DFT results

Task: estimate the r²SCAN result for rhombohedral IrOSc3 [R-3c].
Answer: average volume per atom 16.2 Å³/atom

Task: estimate the GGA-PBEsol result for monoclinic AlCo4SnZr4 [C2/m].
Answer: average volume per atom 16.1 Å³/atom

Task: estimate the HSE result for cubic InTe [Pm-3m] (at 6 GPa).
Answer: average volume per atom 25.1 Å³/atom
When InTe (Fm-3m) at ambient pressure is measured, the volume is 29.22 Å³/atom (diffraction).

Q: What does GFN1-xTB (tight binding) give for trigonal CNTi2 [P-3m1] (P-3m1 order with 100% unlike pairs)?
A: The average volume per atom is 9.6 Å³/atom.

Task: estimate the PET-MAD-S 1.6+D3(BJ) (machine-learned potential) result for tetragonal Cs2F4I2Sn [I4/mmm].
Answer: average volume per atom 28.4 Å³/atom

Task: estimate the r²SCAN+D3(BJ) result for triclinic C16H4F6N2S2 [P-1].
Answer: average volume per atom 11.7 Å³/atom
In the lab, it shows a volume of 11.86 Å³/atom (93 K, diffraction).

Task: estimate the r²SCAN+D3(BJ) result for trigonal MoS2Se2W [P3m1].
Answer: average volume per atom 19.1 Å³/atom

Task: estimate the rVV10 result for rhombohedral C [R-3m] (+0.5% uniaxial strain along [0001]).
Answer: average volume per atom 9.1 Å³/atom
Experiment gives unstrained C (Fd-3m) a volume of 5.67 Å³/atom (293 K, diffraction).

Task: estimate the r²SCAN result for cubic Nb3Sn (-1% biaxial strain in the (110) plane).
Answer: average volume per atom 18.6 Å³/atom
Experiment gives unstrained Nb3Sn (Pm-3n) a volume of 18.33 Å³/atom (diffraction).

Task: estimate the GGA-PBEsol result for orthorhombic MoO12W3 [Pmm2] (at 4 GPa).
Answer: average volume per atom 13.6 Å³/atom

Task: estimate the PET-OMAD-S (machine-learned potential) result for trigonal BiCl6CsGe [P312].
Answer: average volume per atom 35.5 Å³/atom

Task: estimate the r²SCAN+D3(BJ) result for triclinic C7H6ClNO2 [P-1] (at 3 GPa) (remark: doubtful: the cell isn't fully relaxed).
Answer: average volume per atom 8.8 Å³/atom
Measurements on C7H6ClNO2 (P-1) at ambient pressure find a volume of 10.99 Å³/atom (293 K, diffraction).

Q: What does GGA-PBEsol give for tetragonal FePd4Pt4 [I4/mmm]?
A: The average volume per atom is 14.5 Å³/atom.

Task: estimate the HSE06+D3 result for triclinic C12H14Cl2N2O8 [P-1].
Answer: average volume per atom 10.1 Å³/atom
In the lab, it shows a volume of 10.17 Å³/atom (120 K, diffraction).

Task: estimate the MACE-MPA-0 (machine-learned potential) result for tetragonal PuSe2 [P4/nmm].
Answer: average volume per atom 23.0 Å³/atom

Task: estimate the LAK result for Ta [Im-3m].
Answer: average volume per atom 19.0 Å³/atom
In the lab, Ta (Im-3m) shows a volume of 18.01 Å³/atom (diffraction).